Formula & Space group & Case & Theory & Calculated E$_{gap}$ [eV] & experimental value \\
\hline
CsSnCl2Br & P4/mmm & +3% biaxial strain in the (001) plane & GW (G0W0@PBE) & 1.7 & unstrained CsSnCl2Br (alloy, Pm-3m): band gap = 2.42 eV (diffuse reflectance) \\
trigonal Te & - & - & rSCAN & 0.5 & band gap = 0.33 eV \\
rhombohedral GeO$_{6}$SnZn$_{2}$ & R3, No. 146 & - & HSE06@PBE & 3.7 & - \\
cubic Cu$_{2}$Ru & Fm$\bar{3}$m, No. 225 & at the lattice parameters of CoCu$_{2}$ & r²SCAN & 0.0 & - \\
monoclinic BiLi$_{2}$S$_{4}$Sc & C2/m, No. 12 & - & vdW-DF & 1.8 & - \\
cubic perovskite CaO$_{3}$Ti & - & - & GW (G0W0@PBE) & 3.4 & CaO3Ti (Pnma): band gap = 3.5 eV (approximate value) \\
monoclinic CaO$_{8}$Ta$_{2}$Zr & C2, No. 5 & - & GGA-PBE & 3.5 & - \\
monoclinic Cl$_{8}$ScTa & P2, No. 3 & [010]–[100] shear strain: +4.5% & PBE+D3(BJ) & 2.1 & - \\
HfZrO4 & Pc & - & GGA-PBE & 3.8 & - \\
hexagonal PdPtSi & P6$_{3}$/mmc, No. 194 & at the lattice parameters of PtNiSi & GGA-PBE & 0.0 & - \\
cubic AlBTi$_{3}$ & Pm$\bar{3}$m, No. 221 & - & rVV10 & 0.0 & - \\
orthorhombic HfO$_{6}$Si$_{2}$ & C222, No. 21 & - & GLLB-SC & 9.1 & - \\
tetragonal NbO$_{4}$Y & P$\bar{4}$m2, No. 115 & - & PW91 & 1.7 & NbO4Y (C2/c): band gap = 4.4 eV (transmittance) \\
tetragonal GaNi$_{3}$Zn$_{2}$ & P4/mmm, No. 123 & - & r²SCAN & 0.0 & - \\
trigonal CTaW & P3m1, No. 156 & at the lattice parameters of HfWC & revPBE & 0.0 & - \\
monoclinic As$_{2}$Nb$_{3}$P$_{2}$Ta & Cm, No. 8 & - & B3LYP & 0.0 & - \\